Simulation summary

As4 Ga2 Si1 Zn1 (I4̄2m) by r2SCANh (remark: without LO-TO splitting) -> highest Γ-point phonon frequency 393 cm^-1
F5 N1 W1 Zn1 (P4) by r2SCANh (remark: without LO-TO splitting) -> highest Γ-point phonon frequency 1037 cm^-1
B2 Be1 S4 (I4̄) by r²SCAN (remark: without LO-TO splitting) -> highest Γ-point phonon frequency 707 cm^-1
Hf3 Na2 O8 (P2₁/m) by r2SCAN0 (remark: without LO-TO splitting) -> highest Γ-point phonon frequency 952 cm^-1
ordered Sc₀.₁₂₅Al₀.₈₇₅N (P3m1) by r²SCAN (remark: without LO-TO splitting) -> highest Γ-point phonon frequency 770 cm^-1
lanthanum scandate (P4₂mc) by r²SCAN (remark: without LO-TO splitting) -> highest Γ-point phonon frequency 695 cm^-1
Li2TiS3 (R-3) by HSE06 (remark: without LO-TO splitting) -> highest Γ-point phonon frequency 447 cm^-1
B8 Ba4 Cl2 I1 Na1 O18 Sc2 (P4₂nm) by r²SCAN (remark: without LO-TO splitting) -> highest Γ-point phonon frequency 1424 cm^-1
delafossite AgScO2 (R-3m) by r2SCANh (remark: without LO-TO splitting) -> highest Γ-point phonon frequency 650 cm^-1
Al1 O5 Sc1 Ti1 (Pnma) by r²SCAN (remark: without LO-TO splitting) -> highest Γ-point phonon frequency 938 cm^-1
lithium nickel oxide (Pmmn) by r2SCAN+U (remark: without LO-TO splitting) -> highest Γ-point phonon frequency 651 cm^-1; vs experimental value: LiNiO2 (R-3m): highest zone-centre phonon 545 cm⁻¹ (powder, Raman scattering)
O6 Ru1 Ti1 Y1 (P312) by r²SCAN (remark: without LO-TO splitting) -> highest Γ-point phonon frequency 705 cm^-1